Simulation summary

Crystal  Symmetry  Case  Theory  Calculated band gap Eg [eV]  observed
Sr2TiSnO6  I4/m  (100) surface, 5.6 Å film  GGA-PBE  2.9  -
(110) body-centered cubic niobium surface  -  4.6 Å thick film  GGA-PBE  0.0  bulk Nb (Im-3m): band gap 0 eV (a metal, no gap)
(11-20) CuPt-ordered Ga0.5Al0.5As surface  -  10.0 Å thick film  GGA-PBEsol  0.7  -
(100) SnPbSeTe surface  P4/nmm, tetragonal  8.8 Å thick film  HSE  1.0  -
ordered Sn0.5Ge0.5O2  C2, monoclinic  -  GGA-PBE  2.4  -
WSSe  P-3m1, trigonal  free-standing 2D crystal, 4-layer-thick film  GGA-PBE  0.8  WSSe (P3m1): optical gap 1.89 eV (film, 1 layer, 4 K, reflectance contrast and photoluminescence)
HfGe2  Cmcm  (001) surface, 7.5 Å film  GGA-PBEsol  0.0  bulk HfGe2 (Cmcm): band gap 0 eV (a metal, no gap)
Cu-Al compound Cu4Al  R-3m, rhombohedral  (0001)-oriented surface, 10.4 Å thick film  revPBE  0.0  -
Ga2AlAs3 (gallium aluminum arsenide)  Cmc21, orthorhombic  (010)-oriented surface, 10.4 Å thick film  HSE06@PBE  1.9  -
Mo3WS4Se4  R3m  sheet, 1 layer  HSE  2.0  -
tin monosulfide  Pnma, orthorhombic  -  GGA-PBEsol  0.6  band gap 1.05 eV (alpha-SnS, orthorhombic Pnma)
calcium magnesium silicide  -  (11-20)-oriented slab, with a thickness of about 9 Å, orientation given in the ordered crystal's own axes  GGA-PBE  0.0  -
Sb2STe2  C2/m, monoclinic  free-standing 2D crystal, thickness 1 layer  r²SCAN+D3(BJ)  1.1  -
SnSSe  P3m1  sheet, 5 layers  HSE03  1.1  SnSSe (alloy, P-3m1): band gap 1.59 eV (nanostructure, diffuse reflectance)
lead(II) oxide  Pmn21, orthorhombic  free-standing 2D crystal, thickness 1 layer  HSE06@PBE  3.2  bulk PbO (tetragonal, P4/nmm): band gap 1.9 eV (indirect)
SiGeO4  Cmmm  (100) surface, 6.1 Å film  HSE06@PBE  4.9  -